AlGa2As3(010) (No. 36) (10.4 Å thick film) was studied in r2SCAN, where its ionisation energy equals 5.27 eV. Within HSE06, rocksalt lead selenide(110) (4.4 Å thick film) is found to have an ionisation energy of 5.26 eV. The (010) surface of Ga3AlAs4 (Cm) (6.1 Å film) was studied in PBE, where its ionisation energy equals 5.12 eV. cesium tin(IV) iodide double perovskite(111) (13.9 Å thick film) was studied in LDA, where its ionisation energy equals 5.91 eV. Experimentally, Cs2SnI6 (Fm-3m) has an ionisation energy of 5.94 eV (powder, 300 K, UPS). Within LDA, a two-dimensional (2D) nanosheet of GaInSe2 (No. 164) (number of layers: 3) (remark: doubtful) is found to have an ionisation energy of 5.74 eV. Within r2SCAN, the (001) surface of cubic CsO4Cl (F-43m) (16.2 Å film) is found to have an ionisation energy of 7.43 eV. A two-dimensional (2D) nanosheet of 6H-lead iodide (No. 156) (number of layers: 3) was studied in HSE06@PBE, where its ionisation energy equals 6.58 eV. zinc oxide(10-10) (8.4 Å thick film) was studied in PW91, where its ionisation energy equals 5.83 eV. Experimentally, the (10-10) surface of ZnO (P63mc) has an ionisation energy of 7.82 eV ((10-10) face). Within PBEsol, AlIn2Sb3(11-20) (No. 156) (9.1 Å thick film) is found to have an ionisation energy of 4.70 eV. Within PBEsol, the (100) surface of InGaSTe (Pmn21) (8.2 Å film) is found to have an ionisation energy of 5.41 eV. The (100) surface of Al3P2As (I-4m2) (9.9 Å film) was studied in r²SCAN+D3(BJ), where its ionisation energy equals 5.80 eV. A sheet of InS was studied in HSE06, where its ionisation energy equals 6.95 eV.